Simulation summary

Within PET-MAD-S 1.6+D3(BJ) (machine-learned potential), RaCa2As2 [P-3m1] is found to have a ΔHf of -1.37 eV per atom. Within vdW-DF-cx, Mg4NiAu2 [R-3m] (remark: doubtful: it includes the strain energy of another functional's geometry) is found to have a ΔHf of -0.36 eV per atom. As4Se3O4 [Amm2] was studied in r²SCAN+rVV10 (remark: doubtful: it includes the strain energy of another functional's geometry), where its ΔHf equals -0.43 eV per atom. Within WC, wadsleyite (Mg2SiO4) [Imma] (remark: doubtful: it includes the strain energy of another functional's geometry) is found to have a ΔHf of -2.85 eV per atom. In the lab, Mg2SiO4 (Imma) shows a formation enthalpy of -2147 kJ/mol, or -3.179 eV/atom (powder, 298 K, drop-solution calorimetry). Within MACE-MPA-0+D3(BJ) (machine-learned potential), In8P7N [P3m1] is found to have a ΔHf of -0.12 eV per atom. Within BEEF-vdW, In4Au8Bi3Sb [Fmm2] is found to have a ΔHf of -0.10 eV per atom. Sc2Co3Cu3Au [Cm] was studied in PBEsol, where its ΔHf equals -0.30 eV per atom. Zr2NiGe2 [C2/m] was studied in r2SCAN, where its ΔHf equals -0.85 eV per atom. Within LDA, a two-dimensional crystal of Ge4Se3Te [P21/m] (1 layer) (remark: doubtful: it relaxed to a cell whose proportions differ from the given one's by over 8%) is found to have a ΔHf of -0.07 eV per atom. Within r²SCAN+SOC, V3WRu2 [Cmmm] is found to have a ΔHf of -0.28 eV per atom. Within HSE06, BaIr [R-3m] (remark: doubtful: it includes the strain energy of another functional's geometry) is found to have a ΔHf of -0.23 eV per atom. LaLuTa2N4O2 [Fmm2] was studied in LDA (remark: doubtful: it includes the strain energy of another functional's geometry), where its ΔHf equals -2.20 eV per atom.